Calculated properties

CsSnF2Br in Cm, No. 8 / SOGGA / mean atomic volume 29.2 Å3/atom
Ge2BiInSe5 in Cm, No. 8 / DFT (PBEsol) / volumetric mass density 6.256 g/cm^3 / ⟨dNN⟩ 2.635 Å / a-axis lattice constant 12.42 Å / cell length b 5.685 Å / lattice parameter c 8.856 Å / conventional unit cell angle β 132.8 deg
Ba3LaO4 in I4/mmm, No. 139 / optB86b-vdW / electronic DOS in a window of about ±0.2 eV centered on the Fermi energy 0.242 states/eV per atom
NaYOsH6 in F-43m, No. 216 / PBEsol+D3(BJ) / ΔEf -0.57 eV per atom
Mn2Fe3 in Fmmm, at 3 GPa / DFT (PBEsol) / mean atomic volume 10.6 Å3/atom
K2TeI4 in I4/mmm, No. 139 / DFT-LDA / static dielectric constant 8.7
YMn2SiP in I4mm, No. 107 / r2SCAN meta-GGA / volumetric mass density 5.695 g/cm^3 / ⟨dNN⟩ 2.472 Å / a-axis lattice constant 3.822 Å / lattice parameter c 10.29 Å / ⟨dNN⟩ (Mn site, 4-fold coordination) 2.354 Å
LiCu3TiTe4 in P-43m, No. 215, (111) biaxial strain, ε∥ = +4.5%, ε⊥ = 0 / HSE06 hybrid DFT / lowest zone-center optical phonon frequency (negative if imaginary) 57.85 1/cm
Li3VO4 in C2/m, No. 12 / HISS / mean atomic volume 8.1 Å3/atom; vs measured: Li3VO4 (Pmn21): volume 10.65 Å³/atom (diffraction)
Li2LuO6Cl in R-3, No. 148, at a pressure of 8 GPa / r2SCAN meta-GGA (remark: doubtful: two programs disagree under PBEsol; without LO-TO splitting) / maximum zone-center phonon frequency (no LO-TO splitting) 760 1/cm
ordered TaSe0.75S1.25 in P3m1, No. 156 / HSE06+D3(BJ) / electronic DOS in a window of about ±0.4 eV centered on the Fermi energy 0.363 states/eV per atom
WMoIrPt in Pmmm, No. 47 / HSE06 hybrid DFT / lowest zone-center optical phonon frequency (negative if imaginary) 85.14 1/cm
ordered Mg0.75Cd0.25O in R-3m, No. 166 / DFT (PBEsol) / electron effective mass m* 0.33 m0
CrAl2Ga2 in Fmmm / SevenNet-0 (machine-learned potential) / mean atomic volume 17.9 Å3/atom
ordered In0.5Ga0.5 in P4/mmm, No. 123 / HSE06 hybrid DFT (remark: doubtful: it includes the strain energy of another functional's geometry) / ΔEf 0.06 eV per atom
rock-salt TaC, -1% biaxial strain parallel to (110) / r2SCAN meta-GGA / mean atomic volume 11.0 Å3/atom; vs measured: unstrained TaC (Fm-3m): volume 11.04 Å³/atom (diffraction)
NaIrS2 in R-3m, No. 166 / r²SCAN+D3(BJ)-ATM / mean atomic volume 17.5 Å3/atom
Ni4CuAl3 in P4/mmm, No. 123 / MACE-MPA-0 (machine-learned potential) / ΔEf -0.51 eV per atom
CaAgCuSi2 in I-4m2, No. 119, at a pressure of 3 GPa / AM05 / electronic DOS in a window of about ±0.2 eV centered on the Fermi energy 0.273 states/eV per atom
ordered RhZn0.5Mg0.5 in P4/mmm, No. 123 / r2SCAN meta-GGA / mean atomic volume 14.0 Å3/atom
CrMn2Ni in P4/mmm, +1.5% uniaxial strain along [100], other dimensions held / DFT (PBEsol) (remark: doubtful) / electronic DOS in a window of about ±0.2 eV centered on the Fermi energy 0.882 states/eV per atom / mean Fermi velocity ⟨vF⟩ 2.128 10⁵ m/s / spin polarisation near the Fermi level -50.38 % / maximum site-projected spin moment 2.537 μ_B / strain energy per atom 1.659 meV/atom / uniaxial normal stress (compression negative) 3.275 GPa
LiSrCuCl6 in P312 / SevenNet-0 (machine-learned potential) / elastic modulus C44 13.90 GPa / Γ-point frequency of the computational cell's topmost phonon branch 271.3 1/cm / isotropic Poisson ratio (VRH) 0.356 / isotropic aggregate VP 3.913 km s⁻¹ / polycrystalline shear wave velocity 1.847 km s⁻¹ / elastic Debye temperature θD 212.6 K
SnSi7 in I-42m, at 2 GPa / r2SCAN meta-GGA (remark: without LO-TO splitting) / maximum zone-center phonon frequency (no LO-TO splitting) 519 1/cm
Hf4ON in Cmmm, No. 65, lattice fixed to that of Hf4CN / rSCAN / electronic DOS in a window of about ±0.2 eV centered on the Fermi energy 0.379 states/eV per atom